Simulation summary

Calculations on CsCdCoH6 (space group P312, #149) (at 6 GPa) with GGA-PBEsol yield a volume of 11.6 Å³ per atom. With GGA-PBEsol, we obtain for In7Pb5 (space group Pmm2, #25) (+2.25% biaxial strain in the (001) plane, other dimensions held) a density of states within about 0.4 eV of the Fermi level of 0.484 states/eV per atom and a mean in-plane stress, positive in tension of 1.951 GPa. Calculations on SrCaIr2O6 (space group C2/m) with optB86b-vdW yield a computed band gap of 0.00 eV. Calculations on MgSnSTe (space group P4/mmm, #123) (at 2 GPa) with r²SCAN yield a density of states within about 0.2 eV of the Fermi level of 0.029 states/eV per atom. With r²SCAN, we obtain for Mg2ScNi9 (space group R-3m, #166) a lattice constant a of 4.734 Å, a lattice constant c of 23.37 Å, a density of 6.828 g/cm³, a mean distance to the nearest neighbour of 2.455 Å, a shortest distance from Sc to its first shell of neighbours of 2.733 Å and a longest distance from Sc to its first shell of neighbours of 3.338 Å. Calculations on Ga2AsBi (space group I-42d, #122) (at 4.5 GPa) with r²SCAN yield a change in volume of -6.743 %. With r²SCAN, we obtain for Sc3IrZn2 (space group I4/mmm) (I4/mmm order with 67% unlike pairs) a density of 7.142 g/cm³, a mean distance to the nearest neighbour of 2.831 Å, a lattice constant a of 4.650 Å and a lattice constant c of 19.69 Å. In the lab, C4H5N3O2 (P1) at ambient pressure shows a volume of 9.69 Å³/atom (105 K, diffraction). With r²SCAN+D3(BJ), we obtain for C4H5N3O2 (space group P1, #1) (at 6 GPa) a volume of 7.6 Å³ per atom. Calculations on Y2ScAlO6 (space group R-3, #148) with G0W0+BSE yield a binding energy of the lowest direct exciton of 0.685 eV, a reflectance at 589 nm of 11.21 % and a refractive index at 589 nm of 2.006. With rev-vdW-DF2, we obtain for ReWMo2Se8 (space group Imm2, #44) a density of states within about 0.4 eV of the Fermi level of 0.225 states/eV per atom. Calculations on LaZnGa (space group P6_3/mmc, #194) with GGA-PBEsol yield a density of states within about 0.2 eV of the Fermi level of 0.762 states/eV per atom. With r²SCAN, we obtain for Au2HgSiS3Se (space group Cm, #8) (on the lattice of Ag2HgSiS3Se) a hole mass (harmonic mean over directions) of 0.420 m_e, a shear modulus (Hill average) of 9.74 GPa, a Young's modulus (Hill average) of 26.95 GPa, a Poisson's ratio (Hill average) of 0.384 and a longitudinal speed of sound in a polycrystal of 2.687 km/s. With vdW-DF-cx, we obtain for a sheet of Ge2SeTe (-0.75% biaxial strain in its plane) a computed band gap of 0.76 eV. With vdW-DF2, we obtain for S (space group Cmcm, #63) (at 1.5 GPa) a mean electron effective mass of 0.29 electron masses. With PET-OMat-S (machine-learned potential), we obtain for TaCo4Ga3 (space group I4/mmm) an elastic constant C44 of 99.70 GPa, a Poisson's ratio (Hill average) of 0.311, a longitudinal speed of sound in a polycrystal of 5.094 km/s, a transverse speed of sound in a polycrystal of 2.665 km/s and an elastic Debye temperature of 381.0 K. With WC, we obtain for a nanosheet of NbWTe4 (+2% uniaxial strain in its plane, at right angles to a shortest lattice vector) a work function of 5.04 eV. Calculations on K2LaSbTe3S (space group Pm, #6) with r²SCAN (remark: doubtful) yield a mean electron effective mass of 0.33 electron masses. With HSE, we obtain for V4CuTe8 (space group F-43m, #216) a net magnetic moment of 0.54 μB per atom. Calculations on Sn2GeMgSe4 (space group Pm) with r²SCAN+rVV10 yield a density of 5.407 g/cm³, a mean distance to the nearest neighbour of 2.645 Å, a lattice constant a of 4.292 Å, a lattice constant b of 4.022 Å, a lattice constant c of 11.68 Å and a β of the conventional cell of 97.91 °. As measured, Se (R-3) at ambient pressure has a volume of 27.51 Å³/atom (diffraction). With vdW-DF3-opt2, we obtain for cyclohexaselenium (Se) (at 3 GPa) a volume of 23.1 Å³ per atom. Calculations on TiNb3B4 (space group Pmm2, #25) with r²SCAN yield a bulk modulus of 258 GPa. Calculations on Ti2Sb2TeSe (space group Imm2, #44) (at 1.5 GPa) with GGA-PBEsol yield a volume of 21.1 Å³ per atom. With HSEsol, we obtain for SnPd4In (space group Cmmm, #65) a computed band gap of 0.00 eV. With r²SCAN, we obtain for Y4Au3Zn (space group P4/mmm, #123) (-2% biaxial strain in the (001) plane) a strain normal to the (001) plane of 2.164 %.